Calculated properties

| compound | space group | functional | volume [Å³/atom] | experiment |
|---|---|---|---|---|
| LiCoSi$_{2}$ | Cmcm | GGA-PBE | 12.9 | - |
| Y4Ir3 | I-43d | GGA-PBE | 22.7 | - |
| SrIn$_{3}$Sn$_{2}$ | Cmmm | r²SCAN | 28.1 | - |
| CsNb$_{3}$SnSb$_{4}$ | P6/mmm | r²SCAN | 30.8 | - |
| LiYSn | P63mc | HSE06 | 23.1 | - |
| Pb$_{4}$MgIn$_{2}$O$_{8}$ | P$\bar{1}$ | r²SCAN | 16.5 | - |
| CaTeO4 | Pbcn | r²SCAN | 13.8 | CaTeO4 (Pna21): volume = 16.87 Å³/atom (293 K, diffraction) |
| V$_{3}$RhH | P4$_{2}$/mmc | LDA | 10.7 | - |